Calculated properties

PBE predicts that Al5P3As2 [R3m] has an average volume per atom of 21.9 Å3/atom.

PBEsol gives VOTe [Pmn2_1] an average volume per atom of 18.6 Å3/atom.

r²SCAN gives TiMoN2 [P-3m1] (remark: without LO-TO splitting) a top zone-centre optical mode of 593 cm-1.

GW (G0W0 from PBE) gives CaF2 [Fm-3m] a theoretical band gap of 10.97 eV. Experimentally, it has a band gap of 11.8 eV.

PBE predicts that GeSi3 [P3m1] ((0001) in-plane biaxial strain of +3%, no out-of-plane cell relaxation) has a strain energy of 23.66 meV/atom and a mean in-plane stress σ_∥ (positive = tensile) of 5.566 GPa.

PET-OMAD-S (machine-learned potential) predicts that hcp Ru (ε_biax = -3% in the (10-10) plane) has an average volume per atom of 12.8 Å3/atom. Experiment gives unstrained Ru (P63/mmc) a volume of 13.55 Å³/atom (diffraction).

AM05 gives NaFeO2 [C2/m] (-2% biaxial strain in the (001) plane) a highest spin moment of any atom of 3.467 μB, a strain energy of 7.435 meV/atom and a mean in-plane stress σ_∥ (positive = tensile) of -5.407 GPa. When unstrained NaFeO2 (β, Pna21) is measured, the ordered moment is 4.2 μB (for Fe, 290 K).

PBEsol predicts that Ca2AlTaO6 [P4/mmm] has a formation enthalpy of -3.09 eV/atom.

PBE gives Sn3SSe2 [P-3m1] (constrained to the Pb3SSe2 lattice) (remark: doubtful) an elastic constant C44 of 33.05 GPa, a polycrystalline Poisson's ratio ν (Hill average) of 0.201, a longitudinal sound speed in the polycrystalline material of 3.709 km/s, a transverse sound velocity v_t of the polycrystalline aggregate of 2.268 km/s and a θ_D from elastic constants of 241.8 K.

PBE+rVV10L gives WMoSe4 [P-6m2] a theoretical band gap of 0.93 eV. Experiment gives Mo0.5W0.5Se2 (monolayer, P63/mmc) an optical gap of 1.57 eV (monolayer, 300 K, photoluminescence).

PBE gives Mg6ZnS7 [R-3m] an average volume per atom of 17.7 Å3/atom.

PBEsol predicts that Zn4S3Se [P3m1] (pressurized to 1.5 GPa) has a lattice parameter a of 3.810 Å, a c of 12.49 Å, a mass density of 4.617 g/cm³, an average nearest-neighbor distance of 2.319 Å, a shortest center-to-vertex distance in the S coordination polyhedron of 2.302 Å and a distance from sulfur to the furthest atom in its first coordination sphere of 2.323 Å.

PBEsol predicts that a sheet of ZrSSe (biaxially strained in plane by +1.6%) (remark: doubtful) has an ionization energy of 5.86 eV.

r²SCAN predicts that Ta2F [Fmmm] has an average volume per atom of 15.9 Å3/atom.

PBE predicts that NiAg [R-3m] (remark: doubtful) has a density of states within about 0.2 eV of the Fermi energy of 0.973 states/eV per atom and a spin polarization ratio near the Fermi energy of -44.90 %.

PBEsol predicts that ScNbO4 [P-4m2] has a mass density of 5.368 g/cm³, an average nearest-neighbor distance of 2.004 Å, a lattice parameter a of 3.480 Å, a c of 5.155 Å and an average distance from the Sc site to its 4 nearest neighbors of 2.041 Å.

PBEsol gives Fe2PdMn [P3m1] (ε_biax = -1% in the (0001) plane) (remark: not the ground state; doubtful) a lattice parameter a of 2.535 Å, a c of 8.176 Å, a mass density of 9.965 g/cm³, an average nearest-neighbor distance of 2.415 Å, a shortest center-to-vertex distance in the Mn coordination polyhedron of 2.340 Å and a distance from manganese to the furthest atom in its first coordination sphere of 2.628 Å.

rVV10 predicts that Sn2TeSe [Pmc21] (on the lattice of Ge2TeSe) has an average nearest-neighbor distance of 2.838 Å and an average distance from the Sn site to its 3 nearest neighbors of 2.893 Å.

PBE+U gives Ca3TiMn2O9 [P-3m1] an average volume per atom of 11.5 Å3/atom.

SevenNet-l3i5 (machine-learned potential) gives MnCoNi6 [P4/mmm] a modulus of rigidity (Hill average) of 86.42 GPa, a polycrystalline Young's modulus (Hill) of 223.7 GPa, an elastic constant C11 of 249.4 GPa, an elastic constant C12 of 146.1 GPa, an elastic constant C13 of 147.4 GPa and an elastic constant C33 of 247.7 GPa.

r2SCAN+rVV10 predicts that TaSSe [P-6m2] has a density of states within about 0.2 eV of the Fermi energy of 0.750 states/eV per atom.

GW (G0W0 from PBE) predicts that SrHfO3 [R3m] (pressurized to 10 GPa) has a theoretical smallest direct gap of 5.934 eV. As measured, SrHfO3 (Pnma) has a band gap of 6.1 eV (film, spectroscopic ellipsometry).

revTPSS gives CsCl-type IrAl (pressurized to 8 GPa) an average volume per atom of 13.0 Å3/atom.

PBEsol predicts that AgCuAu2Sn2 [Cmcm] (+2.4% biaxial strain in the (001) plane) has an average volume per atom of 19.3 Å3/atom.

PBEsol predicts that novgorodovaite (CaCH2O3Cl) has an average volume per atom of 11.6 Å3/atom. As measured, it has a volume of 11.88 Å³/atom (diffraction).

PBEsol gives Ru4PtNi3 [P4/mmm] an average volume per atom of 12.5 Å3/atom.

HSE06@PBE gives KNbS3 [R3m] (-0.75% uniaxial deformation along [0001]) a theoretical band gap of 1.42 eV.

LDA gives a sheet of GeSb2SeTe3 (uniaxially strained by +1% along a shortest lattice vector) (remark: doubtful) an E_vac − E_CBM of 5.06 eV.

PBEsol gives InGa3Al2N6 [Cm] (+2% uniaxial deformation along [010]) a theoretical smallest direct gap of 1.800 eV.

LDA gives InAl2P2As [P3m1] (remark: without LO-TO splitting) a top zone-centre optical mode of 425 cm-1.

PBEsol gives RuFe3Pb4 [R3] an average volume per atom of 18.8 Å3/atom.

PBE gives InGa3Sb4 [P3m1] (ε_biax = -3% in the (0001) plane) a theoretical band gap of 0.00 eV. As measured, unstrained Ga0.75In0.25Sb (alloy, F-43m) has a band gap of 0.5 eV (polycrystal, 300 K, electrical and optical).